Nb₂SSiTe in P3m1, No. 156
functional: optB88-vdW
formation energy from the elements: -0.56 eV atom⁻¹

IrNi5 in P-62m
functional: DFT (PBEsol)
cell parameter a: 4.333 Å
c-axis lattice parameter: 4.104 Å
mass per unit volume: 12.09 g/cm³
average nearest-neighbor distance: 2.496 Å
smallest first-neighbour distance of nickel: 2.491 Å
maximum first-shell Ni–neighbour separation r_max: 2.523 Å

CCo₂MgRu in P4/mmm, No. 123, (001) biaxial strain, ε = +1.5%
functional: DFT-LDA
mean density of states in a window of roughly ±0.2 eV centred on EF: 1.096 states/eV per atom
DOS spin polarization near EF: -8.01 %
maximum local spin moment: 0.236 μB

face-centered cubic Rn
functional: PBE0-1/3
calculated direct band gap: 7.354 eV

Hg₃Pt₃Sc₂Zr in Amm2, No. 38
functional: PET-OMAD-S (machine-learned potential)
volume per atom: 18.6 Å3/atom

Bi₆O₈Te in R3̄, No. 148
functional: HLE16
remark: doubtful
hole effective mass (harmonic mean over directions): 1.890 m₀

Ca₂NPPb in P4/mmm, No. 123
functional: SevenNet-l3i5 (machine-learned potential)
compression modulus: 56 GPa

BaPbSr in P4/nmm, No. 129, using the BaCaPb cell parameters
functional: GW (G0W0 from r2SCAN)
calculated direct band gap: 0.514 eV

BiCaCu in F4̄3m, No. 216
functional: BLYP
mean density of states in a window of roughly ±0.2 eV centred on EF: 0.061 states/eV per atom

Mg2Ti2Ir2InAl in P-4m2, +1% biaxial strain in the (001) plane
functional: MVS
remark: doubtful
electron effective mass: 0.94 m₀

La₂LuO₆Sc in Pm, No. 6
functional: DFT (PBEsol)
avg. NN distance at the Sc site (7 neighbors): 2.400 Å

cinnabar CdTe in P3121, +2.4% shear strain between [11-20] and [0001]
functional: DFT (PBEsol)
average nearest-neighbor distance: 2.818 Å
smallest first-neighbour distance of cadmium: 2.815 Å
maximum first-shell Cd–neighbour separation r_max: 2.840 Å

Al₆CoNb₄Pt in P3̄m1, No. 164, (0001) biaxial strain, ε = -1.6%
functional: MACE-MPA-0 (machine-learned potential)
volume per atom: 15.2 Å3/atom

C₄H₃BrN₂ in P2₁/c, No. 14, P = 6 GPa
functional: r2SCAN+D3(BJ)
lowest zone-center optical phonon frequency (negative if imaginary): 40.60 cm⁻¹

Sn2S in P63/mmc
functional: r2SCAN+SOC
calculated energy band gap: 0.00 eV

fluorite-type Al₂Au, (111) biaxial strain, ε = +2%
functional: DFT (PBEsol)
volume per atom: 18.5 Å3/atom
measured: unstrained Al2Au (Fm-3m): volume 18.00 Å³/atom (diffraction)

AcBa₂I₂LaO₄ in Cm, No. 8
functional: MS0
remark: doubtful: it includes the strain energy of another functional's geometry
configurational energy relative to the ordered Amm2 structure containing 53% unlike pairs: -6.755 meV/atom

dry ice (CO₂)
functional: MACE-MPA-0+D3(BJ) (machine-learned potential)
volume per atom: 17.3 Å3/atom
measured: volume 14.82 Å³/atom (150 K, diffraction)

Ru5Sn2Si in I4/mmm
functional: r2SCAN meta-GGA
remark: doubtful: it relaxed to a cell whose proportions differ from the given one's by over 8%
volume per atom: 15.0 Å3/atom

BrIrTe in P3m1, No. 156
functional: DFT-LDA
lowest zone-center optical phonon frequency (negative if imaginary): 127.0 cm⁻¹

TaNbPd6 in P-6m2, +2% biaxial strain in the (11-20) plane, other dimensions held
functional: WC
calculated energy band gap: 0.00 eV

VPd2Au in R-3m
functional: HSE06 hybrid DFT
volume per atom: 15.0 Å3/atom

NbS₂ in P6₃/mmc, No. 194, -3% strain along [112̄0], no Poisson relaxation
functional: OFR2
mean density of states in a window of roughly ±0.4 eV centred on EF: 0.569 states/eV per atom

AsCrTi in P6̄2m, No. 189
functional: DFT (PBEsol)
volume per atom: 13.6 Å3/atom